Calculated properties

Compound	Space group	Case	Functional	Volume [Å³ per atom]	measured
β-PbF2	-	-	DFT (r2SCAN)	17.3	volume 18.02 Å³/atom (diffraction)
MoPt2	Immm, No. 71	-	DFT (PBEsol)	14.9	volume 15.06 Å³/atom (diffraction)
GaP	-	-	DFT (PBEsol)	20.1	volume 20.24 Å³/atom (diffraction)
ε-HfH2	-	-	DFT-LDA	8.3	volume 8.79 Å³/atom (diffraction)
In2BAs3	I-4m2, No. 119	-	DFT (PBEsol)	22.6	-
Ta2RuCu	P4mm, No. 99	-	DFT (PBEsol)	15.1	-
Mo2CoNi	Pmmm, No. 47	-	SevenNet-0 (machine-learned potential)	13.2	-
hexagonal La2O2S	P-3m1, No. 164	-	DFT (PBE)	20.1	volume 19.70 Å³/atom (diffraction)
InScAl2N4	I-4	-	DFT (PBEsol)	12.5	-
VTaCO	P-6m2, No. 187	-	DFT (r2SCAN)	11.7	-
Ge	-	external pressure of 2 GPa	RPBE	23.8	Ge (Fd-3m) at ambient pressure: volume 22.63 Å³/atom (298 K, diffraction)
La3PbTe4	Pm-3m, No. 221	-	DFT-LDA	32.4	-